compound; space group; case; method; remark; theoretical band gap [eV]; experiment
A15 V3Ir; -; -; optB86b-vdW; -; 0.00; band gap 0 eV (A15, a metal, no gap)
trigonal Se; P3221; -; r2SCAN; doubtful: it relaxed to a cell whose proportions differ from the given one's by over 8%; 1.26; band gap 1.8 eV (0 K)
LiZn2O3; C2/c, #15; -1.6% uniaxial strain along [010]; r2SCAN+D3(BJ); -; 0.00; -
K4ZnBi2; C222_1, #20; -; WC; -; 0.43; -
HfPtS4; P2/m; +2% biaxial strain in the (100) plane; PBE0@PBE; -; 1.75; -
HfSnO4; Cmmm, #65; +2% uniaxial strain along [010], other dimensions held; PBE0@PBE; -; 4.81; -
Ba2ZrHfO6; Fm-3m; -; WC; -; 3.28; -
barium titanate (BaTiO3); Amm2, #38; +3% biaxial strain in the (001) plane; PBEsol; -; 2.12; unstrained BaTiO3 (tetragonal perovskite): band gap 3.2 eV (approximate value)
PdSeS; P2_1/c, #14; -0.5% uniaxial strain along [001]; rVV10; -; 0.00; unstrained PdSeS (alloy, Pbca): band gap 0.65 eV
InGaO3 II; -; -; WC; -; 1.64; InGaO3 (β-Ga2O3 type, C2/m): band gap 3.3 eV (approximate)
ordered Na0.5K1.5S; Fd-3m, #227; -; HSE06@PBE; -; 2.83; -
GaB5N3Sb3; C2, #5; -; PBE+D3(BJ); -; 0.42; -
indium monoselenide (InSe); -; sheet; PBE0@PBE; -; 2.77; -
AuIn2; Fm-3m; +1% biaxial strain in the (001) plane, other dimensions held; LDA; -; 0.00; unstrained AuIn2 (Fm-3m): band gap 0 eV (a metal, no gap)
ordered Hf0.5Zr0.5N; P4/mmm, #123; at 9 GPa; PBE; -; 0.00; -
Fe3CoPt3Ni; P2/m, #10; -; PBEsol; -; 0.00; -